Calculated properties

Sc6RuSe2 [P-62m], at 12 GPa by v2-sregTM → density of states N(E) averaged over approximately E_F ± 0.2 eV 0.887 states/eV per atom
monoclinic NiCoHf₂Si₄ [Pm, #6] by SevenNet-l3i5 (machine-learned potential) → V/N 14 Å³ per atom
orthorhombic Fe₂B₃ [Cmcm, #63] by SCAN+rVV10 → computed bandgap 0.0 eV
VNi2Ga [P21/m] by SevenNet-l3i5 (machine-learned potential) → V/N 12 Å³ per atom; vs measured: VNi2Ga (Fm-3m): volume = 12.23 Å³/atom (diffraction)
hexagonal CaBaSbH [P6₃mc, #186] by MACE-MPA-0 (machine-learned potential) → bulk elastic modulus 28 GPa
orthorhombic HfBa₂OS₃ [Immm, #71], -0.5% (001) biaxial strain by GW (G₀W₀@r2SCAN) → computed bandgap 3.1 eV
BaMgSi [P63/mmc] by PBEsol → bulk elastic modulus 37 GPa
Li3TaSe4 [I-42m] by AM05 → computed smallest direct gap 2.514 eV
cubic CoTa₇ [Im3̄m, #229] by HSE06 → V/N 17 Å³ per atom
cubic AlPd₃ [Pm3̄m, #221] by LAK → density of states N(E) averaged over approximately E_F ± 0.2 eV 0.750 states/eV per atom, mean Fermi speed 3.622 10⁵ m/s
triclinic C₁₉H₁₅NO₆S₄ [P1̄, #2], external pressure of 0.5 GPa by HSE06+D3(BJ) (remark: doubtful: the cell isn't fully relaxed) → computed smallest direct gap 1.689 eV
Hf2TaS5Te [P3m1], -0.8% biaxial strain in the (0001) plane by LDA → density of states N(E) averaged over approximately E_F ± 0.2 eV 0.367 states/eV per atom